Simulation summary

* TaWS4, sheet: DFT (PBE) lattice constant a 3.274 Å, lattice constant b 5.683 Å, mean distance to the nearest neighbour 2.436 Å, height between the outermost atoms 3.137 Å, mean distance from Ta to its 6 nearest neighbours 2.466 Å
* ilmenite-type LiAsO3 in R-3, Cl substituting for O, 1 in 24: DFT (r2SCAN) (remark: doubtful: the cells may differ in a second way, such as a distortion that only some of them made, so their differences needn't come from the stated change) lattice constant a 4.925 Å, lattice constant c 15.08 Å, mean distance from the doped site to its 3 nearest neighbours 2.458 Å, change in volume per atom 7.963 %
* rhombohedral BiSbTe₃ in R-3m, rhombohedral: PBE+D3(BJ) lattice constant a 4.330 Å, lattice constant c 60.10 Å, density 7.284 g/cm³, mean distance to the nearest neighbour 3.063 Å, mean spacing of the layers 10.02 Å
* trigonal ordered Ta₀.₅Nb₁.₅C in P3m1, trigonal, substitutional oxygen on the carbon site (next to 3 Nb and 3 Ta), 1 out of 8: DFT (PBE) lattice constant a 3.134 Å, lattice constant c 9.911 Å, mean distance from the doped site to its 6 nearest neighbours 2.230 Å, change in volume per atom -0.356 %
* WMoSi4 in C2/m: DFT (PBEsol) lattice constant a 8.458 Å, lattice constant b 3.200 Å, lattice constant c 6.400 Å, density 8.121 g/cm³, mean distance to the nearest neighbour 2.595 Å, β of the conventional cell 112.2 °
* D019 WCo3 in P63/mmc, Mo substituting for W, 1 in 6: DFT (PBE) lattice constant a 5.105 Å, lattice constant c 4.092 Å, mean distance from the doped site to its 12 nearest neighbours 2.547 Å, change in volume per atom -0.103 %
* tetragonal HfZrTiN₃ in I4mm, tetragonal: DFT (PBE) lattice constant a 3.168 Å, lattice constant c 13.48 Å
* monoclinic ordered Ga₀.₂Al₀.₈Sb in Cm, monoclinic, substitutional germanium on the antimony site (next to 2 Al and 2 Ga), 1 out of 15: DFT (r2SCAN) lattice constant a 7.500 Å, lattice constant b 21.77 Å, lattice constant c 4.335 Å, mean distance from the doped site to its 4 nearest neighbours 2.477 Å, change in volume per atom -1.472 %
* Sn2GeSi5 in R3m, P substituting for Si (next to 4 Si), 1 in 20: DFT (r2SCAN) lattice constant a 4.076 Å, lattice constant c 39.68 Å, mean distance from the doped site to its 4 nearest neighbours 2.429 Å, change in volume per atom -0.250 %
* zinc-blende Sn₀.₅Ge₀.₅, substitutional indium on the tin site, 1 out of 16: DFT (PBEsol) lattice constant a 6.113 Å, mean distance from the doped site to its 4 nearest neighbours 2.622 Å, change in volume per atom -0.164 %
* zinc-blende GaAs in F-43m: DFT (PBEsol) lattice constant a 5.659 Å, density 5.301 g/cm³, mean distance to the nearest neighbour 2.451 Å, mean distance from As to its 4 nearest neighbours 2.451 Å [experiment: a = 5.653 Å (cubic zinc blende, XRD peak at bulk reference position), density = 5.32 g/cm³ (cubic, 298 K)]
* monoclinic ordered Ta₁.₅Nb₀.₅O₅ in Pm, monoclinic: DFT-LDA lattice constant a 3.850 Å, lattice constant b 3.807 Å, lattice constant c 12.90 Å, β of the conventional cell 90.10 °
* TiAl4 in C2/m: DFT (PBE) lattice constant a 9.759 Å, lattice constant b 3.277 Å, lattice constant c 6.837 Å, density 3.186 g/cm³, mean distance to the nearest neighbour 2.708 Å, β of the conventional cell 132.0 °
* trigonal Ga₆AsN₅ in P31m, trigonal, substitutional germanium on the gallium site (site 2 of 3), 1 out of 18: DFT (PBE) lattice constant a 5.849 Å, lattice constant c 5.450 Å, mean distance from the doped site to its 4 nearest neighbours 1.958 Å, change in volume per atom 0.963 %
* BaPd2PAs in P4/mmm, S substituting for P, 25% S: DFT (PBEsol) lattice constant a 4.237 Å, mean distance from the doped site to its 5 nearest neighbours 2.558 Å, change in volume per atom -0.565 %
* rhombohedral YBiI₆ in R3, rhombohedral: PBE+D3(BJ) lattice constant a 7.495 Å, lattice constant c 20.60 Å, density 5.266 g/cm³, mean distance to the nearest neighbour 3.031 Å, mean spacing of the layers 6.867 Å